Calculated properties

formula; space group; case; expt.; method; remark; result
CsAgTe; #129; -; -; r2SCAN+rVV10; without LO-TO splitting; highest-frequency Γ mode without LO–TO splitting 111 cm^-1
Cs₂ZrSCl₄; #123; -; -; DFT-HSE06; -; theoretical E_gap 3.29 eV
Sc6RhTe2; P-62m; -; band gap = 0 eV (a metal, no gap); r2SCAN+rVV10; -; theoretical E_gap 0.00 eV
KSr(CO₃)F; #187; -; -; DFT-r2SCAN; -; magnetic moment per atom 0.00 μB per atom
Ca₂PdIn; #225; -; -; r2SCAN, for the best-conducting or the mean polarisation; -; ħω_p of the lowest plasmon (most conductive polarisation or polarisation average) 10.45 eV
ZrCuGe; #62; (2 1 0) facet; -; DFT-r2SCAN; -; E_vac − EF 4.25 eV
Ba₃TaCuAs₄; #26; -; -; DFT-HSE06; -; theoretical E_gap 1.63 eV
NbWO₂Cl₄; #8; -; -; r2SCAN+rVV10; -; volume per atom 19.4 A^3/atom
LaAgCd; #187; -; -; DFT-r2SCAN; -; "calculated density 7.79 g/cm³; energy above the convex hull of competing phases 0 meV atom⁻¹; cohesive energy 2.98 eV atom⁻¹; total density of states (TDOS) at EF 0.55 per eV per atom"
MgPdZn; #62; -; -; DFT-r2SCAN; -; magnetic moment per atom 0.00 μB per atom
Tl2CdHfSe4; C2/c; -; -; r2SCAN+rVV10, averaged at 300 K; -; average effective mass of holes 0.26 m0
MgMoPt; #216; wavelength: 633, thickness: 10; -; PBE, from the optical spectrum; -; intraband plasma energy ħω_p 3.49 eV
RbSc₅Te₈; #12; -; -; r2SCAN+rVV10; -; "calculated density 5.03 g/cm³; energy above the convex hull of competing phases -6 meV atom⁻¹; cohesive energy 4.46 eV atom⁻¹"
Zr2Se; P63/mmc; -; -; r2SCAN+D4, from the optical spectrum; -; intraband plasma energy ħω_p 1.89 eV
Na2Al2Si3O10·2H2O; Fdd2; -; -; r2SCAN, for one domain at 0 K; -; magnitude of d33 along [001] 0.4 pC/N
La2TeI2; R-3m; -; -; r2SCAN+rVV10; -; "calculated density 5.67 g/cm³; energy above the convex hull of competing phases -5 meV atom⁻¹; cohesive energy 4.51 eV atom⁻¹; total density of states (TDOS) at EF 0.50 per eV per atom"
LiYCu₂As₂; #164; -; -; DFT-r2SCAN; -; "calculated density 6.29 g/cm³; energy above the convex hull of competing phases 4 meV atom⁻¹; cohesive energy 4.02 eV atom⁻¹; total density of states (TDOS) at EF 0.05 per eV per atom"
ThRe₂Si₂; #74; -; -; PET-OMat, Reuss's bound at 300 K (on a structure that the potential relaxed and DFT didn't); -; KR (300 K, MLIP) 153 GPa
WOBr₃; #14; -; -; DFT-HSE06; -; theoretical E_gap 1.25 eV
LiSrIn₄; #63; -; -; DFT-r2SCAN; -; "calculated density 6.01 g/cm³; energy above the convex hull of competing phases 59 meV atom⁻¹; cohesive energy 2.56 eV atom⁻¹; total density of states (TDOS) at EF 0.33 per eV per atom"
CoGaO₃; #161; -; -; DFT-HSE06; -; theoretical E_gap 3.53 eV
Cu₃I₂Cl; #44; -; -; r2SCAN+D4; -; electron band mass 0.23 m0
CsPd2Bi2; I4/mmm; -; -; DFT-r2SCAN; -; magnetic moment per atom 0.00 μB per atom
SrCaAs2O7; P21/c; -; -; DFT-r2SCAN; -; theoretical Eg^dir 4.44 eV
LiAlO2; P41212; -; -; r2SCAN+rVV10; -; "lowest optical phonon frequency at Γ 123 cm^-1; frequency of the highest optical mode at the Γ point (LO–TO splitting included) 945 cm^-1"
BaLaF₅; #8; -; -; DFT-r2SCAN; -; volume per atom 15.7 A^3/atom
B1 ZrC; -; -; linear thermal expansion coefficient = 6.73 10⁻⁶/K (B1); PBEsol, quasi-harmonic to first order; -; "orientationally averaged linear TEC α at T = 300 K (GGA-PBEsol) 5.6 10⁻⁶/K; average linear thermal expansion coefficient from 300 to 1000 K calculated with PBEsol 6.7 10⁻⁶/K; Grüneisen γ (PBEsol, 300 K) 1.58"
LiPb₂SbTe₄; #12; -; -; r2SCAN+rVV10; -; "calculated density 7.03 g/cm³; cohesive energy 3.07 eV atom⁻¹"
MnPd2As; Fm-3m; -; -; DFT-r2SCAN; -; "largest atomic magnetic moment 4.18 μB; saturation magnetic polarisation Js 0.84 T; unsigned degree of spin polarisation at EF 5 %; energetic preference for ferromagnetism over the lowest-lying alternative ordering 41 meV per magnetic atom"
CeNBr; #129; -; -; r2SCAN+rVV10; -; "lowest optical phonon frequency at Γ 83 cm^-1; frequency of the highest optical mode at the Γ point (LO–TO splitting included) 601 cm^-1; lowest principal value of static εr 9.41"
ordered Na₀.₅Li₀.₅Au₂; #216; -; -; DFT-r2SCAN; -; ΔHf -0.36 eV atom⁻¹
MgSbS2Br; C2/m; -; -; rev-vdW-DF2; -; ΔHf -0.96 eV atom⁻¹